Computed values

With r²SCAN, we obtain for La4Ga3Si5 (Cm) (using the Sc4Ga3Si5 cell parameters) a computed VBM–CBM gap of 0.00 eV. Calculations on NaMgAs (P-6m2) with r²SCAN yield a formation energy per atom of -0.58 eV/atom. With r2SCAN+SOC, we obtain for Pd8Te (I4/mmm) (uniaxial [001] strain of +1%) a computed VBM–CBM gap of 0.00 eV. With HSE06, we obtain for Rb2ZnO2 (Ibam) a computed lowest direct bandgap of 3.585 eV. Calculations on NiCuIn4 (P4/mmm) (using the NiAgIn4 cell parameters) with LAK yield a near-Fermi-level density of states (DOS, window half-width ≈ 0.2 eV) of 0.415 states/eV per atom. With HSE06, we obtain for Cs2CN2 (C2/m) a computed VBM–CBM gap of 3.82 eV. With PBEsol, we obtain for MgHg2ZnSe4 (R3m) (uniaxial [0001] strain of +0.8%) a lowest q = 0 optical phonon frequency ν_opt (minus sign if imaginary) of 20.09 1/cm. In experiments on unstrained HfO2 (phase not stated), the smallest direct gap is 5.9 eV. With HSE06, we obtain for HfO2 (P42/nmc) ((110)-plane biaxial strain: -1.5%) a computed lowest direct bandgap of 6.404 eV. In experiments on GdTaO4 (C2/c), the saturation moment per atom is 1.147 μB (powder, saturating magnetisation at 2 K and 9 T). With optB86b-vdW+U, we obtain for M'-type GdTaO4 a magnetization M of 1.17 μB per atom. Calculations on ordered Zn0.5Cd0.5At2 (P2221) (+1.8% shear deformation between [010] and [001]) with r2SCAN+D3(BJ) yield a strain energy per atom of 0.454 meV/atom and a τ_shear of 0.192 GPa. Calculations on Ta4AlC2As (P-6m2) with PBEsol yield a volume per atom of 14.1 Å³ per atom. Calculations on NiAg2Sn2 (P-6m2) (on the lattice of NiCu2Sn2) with LDA yield a computed VBM–CBM gap of 0.00 eV.